Simulation summary

TiPb2S4Se2 (space group P-3m1), in the unit cell of TiSn2S4Se2 / AM05 / near-Fermi-level density of states (DOS, window half-width ≈ 0.2 eV) 0.443 states/eV per atom
CsNbWO6 (space group Imma), (100) in-plane biaxial strain of +1.5% / r2SCANh / calculated band gap E_g 3.81 eV [observed: unstrained CsNbWO6 (alloy, Fd-3m): band gap 3.5 eV (diffuse reflectance)]
hcp Mg (space group P6_3/mmc), biaxially strained by -3.6% in the (11-20) plane, cell otherwise fixed / MEAM (force field) / strain-induced change in total energy 18.04 meV atom⁻¹ / direction-averaged in-plane stress σ_ip (positive for tension) -3.764 GPa
MnPtNi6 (space group P4/mmm) / rSCAN / near-Fermi-level density of states (DOS, window half-width ≈ 0.2 eV) 1.043 states/eV per atom / spin polarization P close to the Fermi level -68.96 % / maximum atom-resolved spin moment 3.690 Bohr magnetons
cubic CsPbI3 / PBEsol / formation enthalpy -1.16 eV/atom [observed: CsPbI3 (Pnma): formation enthalpy -538.9 kJ/mol (solution calorimetry in DMSO)]
CoGa3 (space group P4_2/mnm), uniaxial [100] strain of -1% / PBE / near-Fermi-level density of states (DOS, window half-width ≈ 0.4 eV) 0.389 states/eV per atom / strain-induced change in total energy 0.841 meV atom⁻¹ / uniaxial stress (tension positive) -1.660 GPa
Zr2Ga3Al3 (space group I-4m2), +0.8% biaxial strain in the (001) plane / PET-OMAD-S (machine-learned potential) / strain-induced change in total energy 1.260 meV atom⁻¹ / direction-averaged in-plane stress σ_ip (positive for tension) 1.489 GPa
Ga6N3AsP2 (space group P31m) / PET-OMat-S (machine-learned potential) / formation enthalpy -0.16 eV/atom
ZrTiS3Se (space group P3m1), +1% uniaxial strain along [11-20] / r2SCAN+D3(BJ) / a-axis length 3.580 angstrom / c 11.64 angstrom / D_calc 4.016 g/cm^3 / ⟨d_NN⟩ 2.513 angstrom / d_min(S–first shell) 2.454 angstrom / largest S–ligand distance in the first coordination shell 2.533 angstrom
InBSb2 (space group P-4m2), -2% biaxial strain in the (001) plane / PBE / atomic volume 25.8 A^3/atom
In3AlP4 (space group R3m), biaxially strained by +2% in the (0001) plane, cell otherwise fixed / PBEsol (remark: doubtful) / ε_s 14.0
In2GaAlSb4 (space group R3m) / SevenNet-l3i5 (machine-learned potential) / second-order elastic constant C44 12.42 GPa / ν_H 0.319 / theoretical Vickers hardness (H_v, empirical model) 2.203 GPa / longitudinal sound velocity v_l (polycrystalline) 3.295 km/s / polycrystalline transverse sound velocity 1.699 km/s / θ_D from the mean sound velocity 175.9 K
TiSiO4 (space group R-3m) / rigid-ion Morse (force field) / atomic volume 20.0 A^3/atom
Bi2Se2Te, sheet / HSE06@PBE (remark: doubtful) / EA 4.89 eV
KAgSiF6 (space group F-43m) / PBE (remark: without LO-TO splitting) / top zone-centre optical mode 667 cm⁻¹
TiPdAgGa (space group F-43m) / PBEsol / formation enthalpy -0.34 eV/atom